Calculated properties

Task: estimate the DFT-PBE result for 2H-gold (remark: doubtful).
Answer: DOS near EF (about ±0.4 eV) 0.302 states/eV per atom

Task: estimate the DFT-PBEsol result for NbReP₂ in Pmm2.
Answer: DOS near EF (about ±0.4 eV) 0.484 states/eV per atom

Task: estimate the r2SCAN+SOC result for Au₂Pd₂In₃Sn in Pmm2.
Answer: DOS near EF (about ±0.4 eV) 0.350 states/eV per atom

Q: What does BLYP give for WC-type TaC in P-6m2?
A: The DOS near EF (about ±0.4 eV) is 0.767 states/eV per atom.

Q: What does SCAN give for IrCo₂Pt in C2/m?
A: The DOS near EF (about ±0.4 eV) is 0.978 states/eV per atom, the spin polarisation near the Fermi level is -45.79 % and the maximum local spin moment is 2.067 Bohr magnetons.

Task: estimate the SCAN result for HfZr₂MoC₂N₂ in Cm (1 + 1 superlattice).
Answer: DOS near EF (about ±0.4 eV) 0.408 states/eV per atom

Q: What does DFT-PBE give for Ta₂SiGe in Pmm2?
A: The DOS near EF (about ±0.4 eV) is 0.403 states/eV per atom.

Q: What does DFT-PBEsol give for Hf₃Zr₃O₂ in P321 (1 + 1 superlattice)?
A: The DOS near EF (about ±0.4 eV) is 0.613 states/eV per atom.

Task: estimate the DFT-r2SCAN result for Ta₂W₂GeSi₇ in Imm2 (1 + 1 superlattice).
Answer: DOS near EF (about ±0.4 eV) 0.227 states/eV per atom

Task: estimate the DFT-PBE result for B2 MgLi.
Answer: DOS near EF (about ±0.4 eV) 0.411 states/eV per atom

Task: estimate the DFT-PBE result for Na₆ZnSn₂ in C2/m.
Answer: DOS near EF (about ±0.4 eV) 0.174 states/eV per atom

Q: What does DFT-PBEsol give for Cd₂TeSe in P4/nmm (2 + 2 superlattice) (remark: doubtful)?
A: The DOS near EF (about ±0.4 eV) is 0.295 states/eV per atom.

Q: What does DFT-PBE give for AlAg in P4/mmm (3 + 3 superlattice)?
A: The DOS near EF (about ±0.4 eV) is 0.363 states/eV per atom, the ħω_p (directional average) is 8.502 eV, the free-carrier plasma energy in the ab plane is 9.274 eV, the ħω_p,c is 6.697 eV, the ρ × λ (directional average) is 8.203 10⁻¹⁶ Ω m² and the basal-plane resistivity scaling figure of merit (ρ0λ) is 6.927 10⁻¹⁶ Ω m².

Task: estimate the AM05 result for PdRh in R-3m (1 + 1 superlattice).
Answer: DOS near EF (about ±0.4 eV) 1.635 states/eV per atom

Task: estimate the DFT-PBEsol result for ZrSnSe₂S₂ in Pm (3 + 3 superlattice).
Answer: DOS near EF (about ±0.4 eV) 0.211 states/eV per atom

Q: What does DFT-PBE give for YScIn in P3m1 (4 + 4 superlattice) (remark: doubtful)?
A: The DOS near EF (about ±0.4 eV) is 1.115 states/eV per atom.

Task: estimate the DFT-PBE result for Fe₂MnCoB₄ in Pm (1 + 1 superlattice).
Answer: DOS near EF (about ±0.4 eV) 0.688 states/eV per atom, spin polarisation near the Fermi level -51.20 % and maximum local spin moment 1.592 Bohr magnetons

Q: What does DFT (LDA) give for Nb₃Ir in Pm3̄n?
A: The DOS near EF (about ±0.4 eV) is 0.744 states/eV per atom.

Q: What does DFT-r2SCAN give for HfNbCN in P3m1?
A: The DOS near EF (about ±0.4 eV) is 0.171 states/eV per atom.

Task: estimate the DFT-PBE result for Ti₂PI in P6̄m2.
Answer: DOS near EF (about ±0.4 eV) 0.683 states/eV per atom, polycrystalline shear modulus in the Voigt-Reuss-Hill approximation 51.48 GPa, Young's modulus (Voigt–Reuss–Hill average) 127.4 GPa, single-crystal elastic constant C11 136.8 GPa, single-crystal elastic constant C12 59.91 GPa and single-crystal elastic constant C13 41.46 GPa

Task: estimate the DFT-PBE result for MnFeNi₂Ge₂ in P3̄m1 (1 + 1 superlattice).
Answer: DOS near EF (about ±0.4 eV) 0.775 states/eV per atom, spin polarisation near the Fermi level -33.28 % and maximum local spin moment 2.981 Bohr magnetons

Q: What does PW91 give for Cd4BiAsCl2 in P3m1 (2 + 2 superlattice) (remark: doubtful)?
A: The DOS near EF (about ±0.4 eV) is 0.187 states/eV per atom.

Q: What does DFT-PBEsol give for Ni₃Sn₂Sb₂ in Cm?
A: The DOS near EF (about ±0.4 eV) is 0.426 states/eV per atom.

Task: estimate the rev-vdW-DF2 result for AlInB₂Sb₄ in P4̄m2 (1 + 1 superlattice).
Answer: DOS near EF (about ±0.4 eV) 0.145 states/eV per atom

Q: What does DFT-PBE give for Fe2PtB3 in Cmcm (remark: not the ground state; doubtful: the average over energy may be far from the value at the Fermi level itself, and can even change the other way)?
A: The DOS near EF (about ±0.4 eV) is 0.567 states/eV per atom and the spin polarisation near the Fermi level is -29.67 %.

Task: estimate the DFT-r2SCAN result for Ir (iridium).
Answer: DOS near EF (about ±0.4 eV) 0.913 states/eV per atom, ħω_p (directional average) 10.71 eV and ρ × λ (directional average) 3.733 10⁻¹⁶ Ω m²
In experiments on Ir (Fm-3m), the product of resistivity and mean free path is 3.8 10⁻¹⁶ Ω m² (film, 295 K, by Fuchs' model, Fuchs-Sondheimer fit of resistivity against thickness).

Task: estimate the LAK result for Ni₂SnBi in P6̄m2 (1 + 1 superlattice).
Answer: DOS near EF (about ±0.4 eV) 0.494 states/eV per atom

Q: What does r2SCAN+rVV10 give for YTaSiGe in Pmc2₁ (1 + 1 superlattice)?
A: The DOS near EF (about ±0.4 eV) is 0.311 states/eV per atom.

Q: What does DFT-PBEsol give for H-phase Ti₂AlN?
A: The DOS near EF (about ±0.4 eV) is 0.443 states/eV per atom.

Task: estimate the DFT-PBEsol result for TaNbC in P3m1.
Answer: DOS near EF (about ±0.4 eV) 0.390 states/eV per atom

Task: estimate the r2SCAN+SOC result for Mg3Sb2As2P2 in Cmm2 (1 + 1 superlattice).
Answer: DOS near EF (about ±0.4 eV) 0.224 states/eV per atom

Task: estimate the DFT-r2SCAN result for LiSc in P4/nmm (4 + 4 superlattice).
Answer: DOS near EF (about ±0.4 eV) 1.140 states/eV per atom